Simulation summary

crystal	space group	system	experimental value	theory	remark	formation energy from the elements [eV atom⁻¹]
rhombohedral MgCd$_4$O$_5$	R3m	-	-	rSCAN	doubtful: it includes the strain energy of another functional's geometry	-1.48
trigonal SbBAs$_2$	P$\bar{3}$m1	-	-	DFT-LDA	-	0.27
rhombohedral Cd$_5$S$_4$Se	R3m	-	-	GGA-PBEsol	-	-0.60
trigonal PbSiBi$_2$	P3m1	-	-	GGA-PBEsol	-	0.35
Pb2ZrTiO6	P4mm	-	-	revTPSS	doubtful: it includes the strain energy of another functional's geometry	-2.39
orthorhombic CsSnI$_2$Br	Imma	atomic ordering with Imma symmetry	-	r²SCAN	-	-1.28
orthorhombic CaCO$_3$	Pnma	-	formation enthalpy = -1207 kJ/mol (BaCO3 type, 298 K)	SevenNet-l3i5 (machine-learned potential)	-	-2.28
tetragonal SiS2	I-42d	-	SiS2 (Ibam): formation enthalpy = -250 kJ/mol (298 K, thermochemical tables)	r²SCAN	-	-0.76
half-Heusler MnPtSb	-	-	-	GGA-PBE	-	-0.36
Bi$_4$Se$_3$Te$_3$	-	2D sheet	-	PET-OMAD-S (machine-learned potential)	-	-0.30
Co2NiIn	I4/mmm	-	-	GGA-PBEsol	-	0.13
rhombohedral Li$_3$Ni$_3$VO$_8$	R$\bar{3}$m	-	-	PBE+U	-	-1.73